Calculations on rock-salt MgS in Fm-3m (at 2.5 GPa) with DFT (PBE) yield an ε∞ (isotropic average) of 5.373, a n_avg (long-wavelength limit, mean over directions) of 2.318 and a birefringence Δn (ne − no) of 0.000. Experiment gives MgS (Fm-3m) at ambient pressure a refractive index of 2.271 (at 589 nm, 298 K). Experiment gives MgS (rock-salt, Fm-3m) at ambient pressure an electronic permittivity of 5.11.

Calculations on rock-salt RbF in Fm-3m, no. 225 with DFT (PBE) yield an ε∞ (isotropic average) of 2.060, a n_avg (long-wavelength limit, mean over directions) of 1.435 and a birefringence Δn (ne − no) of 0.000. Experimentally, it has an electronic permittivity of 1.9 (table mostly at 300 K) and a refractive index of 1.396 (cubic, at 589 nm).

Calculations on Pb2F3Cl in R3m with DFT (r2SCAN) yield an ε∞ (isotropic average) of 3.423, a n_avg (long-wavelength limit, mean over directions) of 1.850 and a birefringence Δn (ne − no) of 0.019.

Calculations on LiBr in Fm-3m (on the lattice of LiCl) with DFT (PBE) yield an ε∞ (isotropic average) of 3.803, a n_avg (long-wavelength limit, mean over directions) of 1.950 and a birefringence Δn (ne − no) of 0.000. In the lab, unstrained LiBr (NaCl structure, Fm-3m) shows an electronic permittivity of 3.16 (290 K). In the lab, unstrained LiBr (NaCl type, Fm-3m) shows a refractive index of 1.784 (at 589 nm, 291 K).

Calculations on orthorhombic Al3As2Sb in Imm2, no. 44 with DFT (PBE) (remark: doubtful) yield an ε∞ (isotropic average) of 10.62.

Calculations on monoclinic ZnGaS2Cl in P2/m, no. 10 with DFT (PBE) (remark: doubtful) yield an ε∞ (isotropic average) of 6.692.

With DFT (PBE), we obtain for monoclinic InAl3P2As2 in Pm, no. 6 ((001)-plane biaxial strain: +2.4%, cell clamped out of plane) (remark: doubtful) an ε∞ (isotropic average) of 10.15 and a n_avg (long-wavelength limit, mean over directions) of 3.185.

With DFT (PBEsol), we obtain for MgScGaSnN4 in Pm (+2.4% biaxial strain in the (100) plane) (remark: doubtful) an ε∞ (isotropic average) of 6.577.

Calculations on rhombohedral Mg2SbCl in R3m, no. 160 with DFT (PBEsol) (remark: doubtful) yield an ε∞ (isotropic average) of 11.30 and a n_avg (long-wavelength limit, mean over directions) of 3.361.

Calculations on zinc-blende CdS in F-43m (+2% uniaxial strain along [001]) with PBE+D3(BJ) (remark: doubtful) yield an ε∞ (isotropic average) of 6.278 and a n_avg (long-wavelength limit, mean over directions) of 2.506. Experimentally, unstrained CdS (hawleyite, F-43m) has a refractive index of 2.5 (at 589 nm). Experimentally, unstrained CdS (zincblende, F-43m) has an electronic permittivity of 5.27.

With DFT (PBE), we obtain for cubic AlN in Fm-3m, no. 225 ((111) plane strained biaxially by +1%) an ε∞ (isotropic average) of 5.114, a n_avg (long-wavelength limit, mean over directions) of 2.261 and a birefringence Δn (ne − no) of -0.016. Experiment gives unstrained AlN (P63mc) an electronic permittivity of 4.6 and a refractive index of 2.15 (infrared).

With DFT (PBEsol), we obtain for ZnTe ((001) plane strained biaxially by +2%) (remark: doubtful) an ε∞ (isotropic average) of 9.222 and a n_avg (long-wavelength limit, mean over directions) of 3.037. Experiment gives unstrained ZnTe (F-43m) an electronic permittivity of 7.28 and a refractive index of 2.76 (at 1240 nm, 298 K).

Calculations on Au2WS4 in P-42m (+3% uniaxial strain along [110]) with PBE+D3(BJ) (remark: doubtful) yield an ε∞ (isotropic average) of 7.210 and a n_avg (long-wavelength limit, mean over directions) of 2.685.

Calculations on wurtzite AlSb in P63mc with DFT (PBEsol) (remark: doubtful) yield an ε∞ (isotropic average) of 11.73 and a n_avg (long-wavelength limit, mean over directions) of 3.426. When AlSb (F-43m) is measured, the refractive index is 3.1 (at 10000 nm, 300 K, transmission and reflectance). When AlSb (zincblende, F-43m) is measured, the electronic permittivity is 10.24 (from refractive index).

Calculations on PbFCl-type LaOI in P4/nmm with PBE+D3(BJ) yield an ε∞ (isotropic average) of 4.244, a n_avg (long-wavelength limit, mean over directions) of 2.060 and a birefringence Δn (ne − no) of -0.264.

With DFT (PBE), we obtain for cubic perovskite BaTiO3 an ε∞ (isotropic average) of 6.783, a n_avg (long-wavelength limit, mean over directions) of 2.604 and a birefringence Δn (ne − no) of 0.000. When it is measured, the refractive index is 2.4 (cubic, single crystal, approximate, above Curie point, interferometry). When BaTiO3 (P4mm) is measured, the electronic permittivity is 5.8 (square of refractive index) and the size of the birefringence is 0.097 (single crystal, at 450 nm).

Calculations on trigonal ordered ZnSe0.25Te0.75 in P3m1, no. 156 with DFT (PBEsol) (remark: doubtful) yield an ε∞ (isotropic average) of 8.710 and a n_avg (long-wavelength limit, mean over directions) of 2.951.

With DFT (PBEsol), we obtain for ferroelectric CsH2PO4 ((001)-plane biaxial strain: -2.4%, cell clamped out of plane) an ε∞ (isotropic average) of 2.518 and a n_avg (long-wavelength limit, mean over directions) of 1.587. Experimentally, unstrained CsH2PO4 (P21/m) has a refractive index of 1.524 (at 589 nm, greatest principal value, optical microscopy).

With PBE+D4, we obtain for cubic diamond (C) an ε∞ (isotropic average) of 5.831, a n_avg (long-wavelength limit, mean over directions) of 2.415 and a birefringence Δn (ne − no) of 0.000. In experiments on it, the electronic permittivity is 5.66 (diamond, square of optical refractive index) and the refractive index is 2.4 (diamond, optical). In experiments on C (graphite, P63/mmc), the size of the birefringence is 0.5 (single crystal).

With DFT (PBE), we obtain for rock-salt BaS in Fm-3m, no. 225 an ε∞ (isotropic average) of 4.807. Experimentally, it has an electronic permittivity of 4.64 (rock-salt).

With DFT (PBEsol), we obtain for tetragonal Cd2MgTe3 in I-4m2, no. 119 (remark: doubtful) an ε∞ (isotropic average) of 7.660.

With DFT (PBE), we obtain for Pb3Zn3TeS2Se3 in P31m (remark: doubtful) an ε∞ (isotropic average) of 8.483 and a n_avg (long-wavelength limit, mean over directions) of 2.913.

Calculations on orthorhombic SnCdSSe in Pmm2, no. 25 with DFT (PBE) (remark: doubtful) yield an ε∞ (isotropic average) of 8.326 and a n_avg (long-wavelength limit, mean over directions) of 2.886.

With DFT (PBEsol), we obtain for NaCl an ε∞ (isotropic average) of 2.568, a n_avg (long-wavelength limit, mean over directions) of 1.603 and a birefringence Δn (ne − no) of 0.000. As measured, it has an electronic permittivity of 2.34 and a refractive index of 1.5443 (halite, at 589 nm, 291 K).